DFT results

CsAgCaTe2 (I-4m2) by r2SCAN meta-GGA → volume 37.6 Å³ per atom
SnSiTe3 (No. 162) by r2SCAN+rVV10 → density of states within about 0.4 eV of the Fermi level 0.328 states/eV per atom
dimanganese phosphide (Mn2P) (No. 140), +1.2% shear strain between [001] and [110] by HSE06 hybrid DFT (remark: without LO-TO splitting) → highest zone-center phonon frequency 517 cm⁻¹
NaIrS2 (No. 166) by r2SCAN meta-GGA → volume 17.8 Å³ per atom
Cd3ZnS2Te2 (No. 160) by DFT (PBEsol) (remark: without LO-TO splitting) → highest zone-center phonon frequency 305 cm⁻¹
LaSeO3F (P-1) by r2SCAN+D4 (remark: doubtful: it includes the strain energy of another functional's geometry) → formation energy -2.57 eV per atom
Zr2TaN3 (No. 71), on the lattice of Zr2VN3 by PBEsol+SOC → density of states within about 0.2 eV of the Fermi level 0.352 states/eV per atom
AGSe (AgGaSe2) (No. 31) by DFT-LDA → theoretical band gap 0.00 eV [experiment: AgGaSe2 (I-42d): band gap 1.83 eV]